Computed values

NdTe2 [P4/nmm] | SCAN | a 4.480 angstrom | unit cell dimension c 9.182 angstrom [observed: a = 4.413, c = 9.026 Å (diffraction)]
A-lanthanum sesquioxide | revTPSS | a 3.939 angstrom | unit cell dimension c 6.064 angstrom [observed: a = 3.93, c = 6.12 Å (hexagonal La2O3 type, X-ray diffraction)]